Calculated properties

## PtPdAu2 in P2/m, +1% strain applied along the [001] axis
EAM (force field) results
volume: 15.9 Å³ per atom

## CoCuAl3 in I4mm
DFT-PBEsol results
volume: 12.9 Å³ per atom

## LaCu3Pt2 in P6/mmm, +0.8% uniaxial strain along [1-100]
DFT-r2SCAN results
volume: 16.9 Å³ per atom

## MoSSe in P63mc, (0001) biaxial strain, ε = +0.75%
DFT (LDA) results
volume: 18.3 Å³ per atom

## CuInO2 in P3m1
PET-OMAD-S (machine-learned potential) results
volume: 13.6 Å³ per atom
experiment: CuInO2 (R-3m): volume 13.60 Å³/atom (diffraction)

## CaAl2HfO6 in P4/mmm, at 6 GPa
DFT-PBE results
volume: 9.7 Å³ per atom

## Hg3Sb2 in Pn-3m
PET-MAD-S 1.6 (machine-learned potential) results
volume: 32.1 Å³ per atom

## Hg2Mn4Se5Te in P3m1
SevenNet-l3i5 (machine-learned potential) results
volume: 28.5 Å³ per atom

## MgZrO3 in I4/mcm
SevenNet-0 (machine-learned potential) results
volume: 12.9 Å³ per atom

## Sr3HfTiO7 in I4mm, (110) biaxial strain, ε = +1%
PET-OMAD-S (machine-learned potential) results
volume: 13.8 Å³ per atom

## Li2MnV3O8 in R3m, under a pressure of 2 GPa, initially in R3 symmetry
MACE-MPA-0 (machine-learned potential) results
volume: 10.9 Å³ per atom

## ZnMnSeS in P3m1, (0001) biaxial strain, ε = -0.8%
MACE-MPA-0 (machine-learned potential) results
volume: 22.9 Å³ per atom

## MgCdGeSiO6 in R3, (0001) biaxial strain, ε = -1.5%
DFT-PBEsol results
volume: 9.9 Å³ per atom

## HfZr2O6 in P-3m1
DFT-r2SCAN results
volume: 10.9 Å³ per atom

## VTiCN in R3m
PET-OMAD-S (machine-learned potential) results
volume: 9.1 Å³ per atom

## TiSnTaS6 in P3m1, -1% biaxial strain in the (0001) plane
r2SCAN+D3(BJ) results
volume: 20.2 Å³ per atom